1. GeSbScSe₅Sn (P3m1), ε_biax = +1% in the (0001) plane: r²SCAN (remark: doubtful) electron effective mass 0.37 m_0
2. strontium zirconate (P4mm), P = 6 GPa: PBE lattice parameter a 4.115 Å, cell parameter along the c axis 4.154 Å, density 5.356 g/cm3, ⟨d_NN⟩ 2.176 Å, minimum first-shell distance around O 2.016 Å, longest O–X distance (X = first-shell neighbor) 2.138 Å; vs observed: SrZrO3 (Pnma) at ambient pressure: density = 5.45 g/cm³
3. cubic silver oxide, +1.5% uniaxial deformation along [110]: PBEsol average volume per atom 17.3 Å^3/atom; vs observed: unstrained Ag2O (Pn-3m): volume = 17.50 Å³/atom (diffraction)
4. Mg2Hg2S3Se (P3m1): PW91 average volume per atom 25.9 Å^3/atom
5. hafnium germanate (P-4m2), in the unit cell of HfSnO₄: PBEsol electron effective mass 0.17 m_0
6. BaCaMn2O6 (P-6m2): PBE highest spin magnetic moment among all atomic sites 2.718 μ_B
7. O₆TeW (P2₁/c): PET-OMAD-S (machine-learned potential) average volume per atom 12.7 Å^3/atom
8. O₃PbV (P4mm), ferromagnetic (100) planes stacked antiferromagnetically: LDA highest spin magnetic moment among all atomic sites 0.992 μ_B
9. O₄SbTa (Cmmm): PBEsol θ_D from the mean sound velocity 400.9 K
10. C₃Cd₂Sn₂ (R3m): r²SCAN+rVV10 calculated band gap 0.00 eV
11. Ag3Au5 (I4/mmm), +2% biaxial strain in the (110) plane: PBEsol (remark: doubtful: the k-mesh, or the interpolation on it, may be too coarse) density of states N(E) averaged over approximately E_F ± 0.2 eV 0.264 states/eV per atom
12. holmium arsenide (Fm-3m), +3% (110) biaxial strain, out-of-plane dimension fixed: revTPSS (remark: not the ground state) net spin moment 1.97 μB per atom
13. B₃NiPd₂ (Cmcm), +3% axial strain along [010] at fixed cross-section: PBEsol density of states N(E) averaged over approximately E_F ± 0.4 eV 0.324 states/eV per atom, E_strained − E_unstrained 8.984 meV/atom, applied uniaxial stress (σ > 0 for tension) 9.581 GPa
14. manganese(II) bromide, ultrathin sheet: LDA (VWN) net spin moment 1.67 μB per atom
15. TiNbSi4 (Amm2): PBEsol formation energy -0.59 eV atom⁻¹
16. high-temperature clinoenstatite (magnesium metasilicate) (C2/c), in the unit cell of MgGeO₃: r²SCAN calculated min. direct gap 4.772 eV; vs observed: unstrained MgSiO3 (enstatite, Pbca): band gap = 8.8 eV (300 K, normal-incidence specular reflectance)
17. As₂Te₃Y₄ (P-6m2): PBEsol calculated band gap 0.00 eV
18. ScGa2AlO6 (R3): CHGNet 0.3.0 (machine-learned potential) average volume per atom 10.1 Å^3/atom
19. Hg₂S₂SeZn (Imm2): PET-OMat-S (machine-learned potential) formation energy -0.34 eV atom⁻¹
20. Cd₂HgSTe₂ (P3m1): r²SCAN average volume per atom 31.8 Å^3/atom
21. Br₂OPb₂ (Cmmm): SevenNet-0 (machine-learned potential) average volume per atom 28.2 Å^3/atom
22. MgO₁₀ZnZr₄ (Amm2): SevenNet-0 (machine-learned potential) bulk modulus K 141 GPa
23. MoSeTe, ultrathin sheet, both in-plane lattice constants changed by -1.5%: CHGNet 0.3.0 (machine-learned potential) E_strained − E_unstrained 3.043 meV/atom, average in-plane stress σ_2D (+ tensile, − compressive) -1.008 N/m
24. MgMn2Se4 (Fd-3m), on the lattice of MgMn2S4: LDA net spin moment 0.57 μB per atom
25. Nb₂O₉Pb₃Zr (P4/mmm), ε_biax = -2% in the (001) plane: PBEsol average volume per atom 13.2 Å^3/atom
26. lanthanum bismuthide (Fm-3m): PBE bulk modulus K 48 GPa; vs observed: bulk modulus = 52 GPa (rock salt (B1), powder, high-pressure synchrotron XRD)
27. AlCo₃F₁₂ (Im-3m): r²SCAN net spin moment 0.75 μB per atom
28. rhombohedral Ba₂BiO₆Ta, ε_biax = +1% in the (0001) plane: PBEsol average volume per atom 15.8 Å^3/atom
29. AlGa₅In₂P₈ (P3m1), +1% uniaxial deformation along [1-100]: PBEsol E_strained − E_unstrained 0.739 meV/atom, applied uniaxial stress (σ > 0 for tension) 1.182 GPa
30. O₂SnZn (P4mm): r²SCAN+D3(BJ) average volume per atom 16.6 Å^3/atom
31. Hf5ZrCN5 (Cm), -2.4% uniaxial strain along [001], other dimensions held: r²SCAN (remark: doubtful) E_strained − E_unstrained 10.83 meV/atom
32. ordered Ge₀.₃₇₅Si₀.₆₂₅ (Amm2), +2% (100) biaxial strain, out-of-plane dimension fixed: PBEsol ⟨d_NN⟩ 2.402 Å, minimum first-shell distance around Ge 2.412 Å, longest Ge–X distance (X = first-shell neighbor) 2.474 Å